| compound | symmetry | system | observed | functional | computed band gap Eg [eV] |
|---|---|---|---|---|---|
| MgZn2O3 | Cm | +2.4% (100) biaxial strain, out-of-plane dimension fixed | MgZn2O3 (alloy, P63mc): band gap = 3.99 eV (film, optical transmission) | HSE06@PBE | 3.17 |
| Sn5C3 | P-43m | - | - | vdW-DF-C09 | 0.00 |
| Sn2Si3 | C2/m | - | - | TPSS | 0.25 |
| Zr3Ga2 | P4/mbm | - | - | PW91 | 0.00 |
| MnFeSi | P63/mmc | on the lattice of MnFeGe | - | r2SCAN meta-GGA | 0.00 |
| zinc-blende TiC | F-43m | - | - | HSE03 | 0.92 |
| MoSSe | P3m1 | - | MoSSe (P3m1): band gap = 1.96 eV (film, 1 layer, 13 K, scanning tunnelling spectroscopy) | HSE06@PBE | 1.13 |
| trirutile MgTa2O6 | - | - | optical gap = 4.28 eV (at an unstated temperature, from the absorption edge in transmission, on a single crystal) | DFT (PBEsol) | 2.93 |
| NbP | I41md | -3% biaxial strain in the (110) plane, other dimensions held | unstrained NbP (non-centrosymmetric tetragonal, I41md): band gap = 0 eV (metallic, no gap) | PBE0 | 0.00 |
| YTaO4 | P-4m2 | - | YTaO4 (phase not stated): optical gap = 5.2 eV (luminescence excitation spectrum) | DFT (PBE) | 2.38 |
| Mo3S4Se2 | - | nanosheet | - | PBE0@PBE | 2.89 |
| ZrNb2N3 | I4/mmm | - | - | r2SCAN meta-GGA | 0.00 |
| GeBiSbSe4 | R3m | - | - | vdW-DF-C09 | 0.00 |
| MnCd3 | P4/mmm | +2.25% [100]/[001] shear strain | - | DFT (PBE) | 0.00 |
| β-SrCN2 | - | - | - | HSE06@PBE | 4.31 |
| Li2CdSnGa2 | R3m | - | - | DFT (PBE) | 0.00 |
| cristobalite-type BPO4 | - | - | - | GLLB-SC | 11.92 |
| LaYSc2O6 | Cm | +2.25% uniaxial strain along [100] | - | DFT-LDA | 3.26 |
| cubic SrHfO3 | Pm-3m | - | band gap = 6.1 eV (cubic perovskite) | WC | 3.69 |
| Sc5InN6 | P2/m | +1.6% biaxial strain in the (001) plane | - | r2SCAN meta-GGA | 0.85 |
| CaMg2Bi2 | P-3m1 | - | - | GW (G₀W₀@PBE) | 1.11 |
| Ca2CuO2Cl2 | I4/mmm | +2% (001) biaxial strain, out-of-plane dimension fixed | unstrained Ca2CuO2Cl2 (I4/mmm): band gap = 2.0 eV (single crystal, 77 K, scanning tunnelling spectroscopy) | DFT-LDA | 0.00 |
| Si2CGe | P3m1 | +1% isotropic strain within the (10-10) plane | - | DFT (PBE) | 0.00 |
| BaAu4Bi2 | R-3m | -2% isotropic strain within the (0001) plane | - | DFT (PBE) | 0.00 |